When ordered W0.5Mo0.5Ru3 in P-6m2 is calculated with PET-OMat-S (machine-learned potential), the incompressibility is 257 GPa.
When Ti3Zn in Pm-3m (constrained to the Ti3Au lattice) is calculated with MACE-MPA-0 (machine-learned potential), the incompressibility is 89 GPa.
We ran DFT-LDA on fcc Ir in Fm-3m and found that its incompressibility is 405 GPa. As measured, it has a bulk modulus of 370.37 GPa (cubic, 298 K).
We ran PET-OMat-S (machine-learned potential) on HfTa2N3 in P2/m and found that its incompressibility is 283 GPa.
We ran PET-OMat-S (machine-learned potential) on Ta2NbCN2 in Imm2 and found that its incompressibility is 292 GPa.
We ran MACE-MPA-0 (machine-learned potential) on AgCo2Sn in Pmm2 and found that its incompressibility is 98 GPa.
We ran EAM (force field) on Co2PdPt in P21/m and found that its incompressibility is 219 GPa.
We ran PET-OMAD-S (machine-learned potential) on PbSn4Se5 in I4/mmm and found that its incompressibility is 50 GPa.
When ThSbSe in P4/nmm (on the lattice of ThSbTe) is calculated with DFT (PBEsol), the incompressibility is 52 GPa.
When In2Te5 in I4/m is calculated with RPBE, the incompressibility is 7 GPa.
When NaInF4 in R-3m is calculated with DFT (PBE), the incompressibility is 55 GPa.
We ran PBE+D3 on Al2SeS in P-6m2 and found that its incompressibility is 35 GPa.
We ran DFT (PBEsol) on corundum-type Ga2O3 and found that its incompressibility is 220 GPa. When it is measured, the bulk modulus is 220 GPa (powder, synchrotron X-ray diffraction in a diamond-anvil cell).
We ran MACE-MPA-0 (machine-learned potential) on WTaSi2 in Pmc21 and found that its incompressibility is 216 GPa.
When InAlO3 in R-3c is calculated with DFT (PBEsol), the incompressibility is 197 GPa.
We ran DFT (PBE) on Co in Fd-3m and found that its incompressibility is 188 GPa. When Co (hcp, P63/mmc) is measured, the bulk modulus is 191.4 GPa.
When Ti2RhAl3 in Pmm2 is calculated with MACE-MPA-0 (machine-learned potential), the incompressibility is 138 GPa.
When PtPdNi2 in I-4m2 is calculated with EAM (force field), the incompressibility is 203 GPa.
When ordered RbIn0.5Ga0.5Se2 in I-42m is calculated with MACE-MPA-0 (machine-learned potential), the incompressibility is 18 GPa.
When Si in Ia-3 is calculated with spline MEAM (force field), the incompressibility is 165 GPa. Experiment gives it a bulk modulus of 117 GPa (Si-III (bc8), pressure derivative fixed at 5, compression).
When HfO2 in P42/nmc is calculated with PET-OMat-S (machine-learned potential), the incompressibility is 177 GPa. Measurements on HfO2 (PbCl2 type, Pnma) find a bulk modulus of 340 GPa.
When CdHfSi2O7 in C2 is calculated with MACE-MPA-0 (machine-learned potential), the incompressibility is 143 GPa.
We ran EAM (force field) on CuCo2Ni in R-3m and found that its incompressibility is 161 GPa.
When ordered In0.5Al0.5Sb0.5As0.5 in Pmm2 is calculated with DFT (PBE), the incompressibility is 48 GPa.
We ran PBE+D3(BJ) on WMoSSe3 in Cm and found that its incompressibility is 58 GPa.
When In8As5Sb3 in Pmm2 (Pmm2 order with 54% unlike pairs) is calculated with PET-OMat-S (machine-learned potential), the incompressibility is 43 GPa.
We ran MACE-MPA-0 (machine-learned potential) on Cr2ZrTiN4 in Pmm2 and found that its incompressibility is 210 GPa.
When Ti4C3N in Pm-3m is calculated with RPBE, the incompressibility is 248 GPa.
We ran PET-OMat-S (machine-learned potential) on Ti3Ta5C4 in P3m1 and found that its incompressibility is 200 GPa.
When ordered Hf0.25Zr0.75N in P4/mmm is calculated with PET-MAD-S 1.6 (machine-learned potential), the incompressibility is 212 GPa.
We ran DFT (PBEsol) on Mn in Im-3m and found that its incompressibility is 308 GPa. Experiment gives Mn (α, I-43m) a bulk modulus of 120 GPa.
When AuPS4 in I-4 is calculated with DFT (PBE), the incompressibility is 23 GPa.